Calculated properties

At the rigid-ion Morse (force field) level, TiZr₂SiO₈ (space group Cmm2, no. 35) shows a lowest ω_opt(Γ) (< 0 if imaginary) of 179.9 1/cm.
At the r2SCAN meta-GGA level, Ga4P3As (space group P-4m2) (remark: without LO-TO splitting) shows an ω_max(Γ) of 382 1/cm.
At the PBE+U level, FeAgSiO₄ (space group Pnma, no. 62) shows a unit-cell parameter a of 10.57 angstrom, a lattice constant b of 6.117 angstrom and a unit-cell parameter c of 5.141 angstrom.
At the MACE-MPA-0 (machine-learned potential) level, PbInLi₂ (space group Fm3̄m, no. 225) shows a K0 of 29 GPa.
According to DFT (PBE), InHg₂AgSe₄ (space group Cm, no. 8) has a mean Hg-site bond distance (CN = 4) of 2.710 angstrom.
At the HSE06@PBE level, a sheet of Pb2SSe (remark: doubtful: the k-points may have missed a band edge, or a crossing of bands) shows a valence band maximum below the vacuum level of 4.66 eV.
According to rigid-ion Morse (force field), TiSrO₃ (space group R3m, no. 160) (remark: doubtful; without LO-TO splitting) has an ω_max(Γ) of 688 1/cm. Measurements on TiSrO3 (cubic perovskite, Pm-3m) find a highest zone-centre phonon of 546.1 cm⁻¹ (single crystal, 300 K, FTIR reflectivity).
According to DFT (PBEsol), Zr₃NbO₈ (space group P4̄m2, no. 115) (-1% (001) biaxial strain) has a strain perpendicular to the (001) plane of 0.500 %.
At the PET-OMAD-S (machine-learned potential) level, WMoAl10 (space group P312) (-1.5% uniaxial strain along [11-20]) shows a strain energy per atom of 2.338 meV/atom and an axial stress under uniaxial loading (tensile positive) of -3.394 GPa.
At the DFT-LDA level, Zn3SeTe2 (space group P3m1) shows an elastic tensor component C13 of 35.50 GPa, an elastic tensor component C33 of 111.3 GPa and an elastic tensor component C44 of 24.36 GPa.
According to WC, MgZn5Se3Te3 (space group P3m1) has a ΔEf of -0.47 eV/atom.
At the rev-vdW-DF2 level, MoWS₂Se₂ (space group P3m1, no. 156) (+2.4% (0001) biaxial strain) shows a strain energy per atom of 16.33 meV/atom and a mean in-plane stress (negative in compression) of 5.416 GPa.
According to PET-OMat-S (machine-learned potential), HgAs₂O₆ (space group P3̄1m, no. 162) (+0.75% (0001) biaxial strain) (remark: without LO-TO splitting) has an ω_max(Γ) of 685 1/cm.
According to r2SCAN+rVV10, V₂Mo₂S₇Se (space group Pm, no. 6) (under uniaxial strain of -3% in the [001] direction, other dimensions fixed) has a total magnetic moment per atom of 0.15 μ_B/atom.
At the PET-OMat-S+D3(BJ) (machine-learned potential) level, ordered InSe₀.₅S₀.₅ (space group R3m, no. 160) (remark: without LO-TO splitting) shows an ω_max(Γ) of 264 1/cm.
According to DFT (PBEsol), Ge₂NF (space group Aem2, no. 39) (P = 3 GPa) has a calculated bandgap of 0.26 eV.